First-principles data

At the rVV10 level, InBN$_2$ (#187) (remark: without LO-TO splitting) shows a top optical phonon of 874 cm-1.
According to PBEsol, wurtzite SiGe (#186) (+2.4% uniaxial strain along [11-20], other dimensions held) (remark: without LO-TO splitting) has a top optical phonon of 400 cm-1. In experiments on Si0.5Ge0.5 (diamond-type random alloy, Fd-3m), the highest zone-centre phonon is 490 cm⁻¹ (film, 300 K, Raman scattering).
At the PBE level, Ca2ZnN2 (I4/mmm) (-2.4% uniaxial strain along [110]) (remark: without LO-TO splitting) shows a top optical phonon of 653 cm-1.
According to SevenNet-l3i5 (machine-learned potential), TiW$_2$ZrSi$_4$ (#25) (remark: without LO-TO splitting) has a top optical phonon of 387 cm-1.
At the PBE level, cesium dihydrogen arsenate (#4) (remark: without LO-TO splitting) shows a top optical phonon of 2678 cm-1.
At the PBEsol level, a sheet of SnO (+2% biaxial strain in its plane) (remark: without LO-TO splitting) shows a top optical phonon of 505 cm-1.
According to GFN1-xTB (tight binding), Ge3Si5 (Cmm2) (at 4 GPa) (remark: without LO-TO splitting) has a top optical phonon of 472 cm-1.
According to PBEsol, hafnium titanate (#119) (+2% biaxial strain in the (001) plane) (remark: without LO-TO splitting) has a top optical phonon of 635 cm-1.
According to AM05, InBAsSb (Pmm2) (remark: without LO-TO splitting) has a top optical phonon of 639 cm-1.
At the PBEsol level, Sc$_2$InAlO$_6$ (#146) (at 4 GPa) (remark: without LO-TO splitting) shows a top optical phonon of 662 cm-1.
According to MACE-MPA-0 (machine-learned potential), CeNO4 (Cmcm) (remark: without LO-TO splitting) has a top optical phonon of 1249 cm-1.
At the SevenNet-0 (machine-learned potential) level, RuAg (#123) (on the lattice of RuIr) (remark: without LO-TO splitting) shows a top optical phonon of 313 cm-1.
According to SevenNet-0 (machine-learned potential), K$_3$Br$_2$I (#187) (remark: without LO-TO splitting) has a top optical phonon of 134 cm-1.
According to WC, layered α-lithium aluminum oxide (-1% biaxial strain in the (0001) plane) (remark: without LO-TO splitting) has a top optical phonon of 736 cm-1.
At the PBEsol level, AlYO3 (P3m1) (+2% biaxial strain in the (0001) plane) (remark: without LO-TO splitting) shows a top optical phonon of 723 cm-1.
At the rev-vdW-DF2 level, PbTiCO (#156) (remark: without LO-TO splitting) shows a top optical phonon of 574 cm-1.